Computed values

Sr$_2$SnTiO$_6$ in Amm2 was studied in PBE+rVV10L (remark: doubtful: it includes the strain energy of another functional's geometry), where its formation energy from the elements equals -2.8 eV/atom. Within GGA-PBEsol, CdO₆Sr₂W in Imm2 is found to have a formation energy from the elements of -2.4 eV/atom. Within GGA-PBE, B1 KBr is found to have a formation energy from the elements of -2.0 eV/atom. Experimentally, it has a formation enthalpy of -393.9 kJ/mol (compiled standard enthalpy). cubic perovskite KTaO$_3$ (started as P4/mbm) was studied in r2SCAN+rVV10 (remark: doubtful: it includes the strain energy of another functional's geometry), where its formation energy from the elements equals -3.0 eV/atom. In the lab, it shows a formation enthalpy of -1408 kJ/mol (perovskite, powder, calorimetry).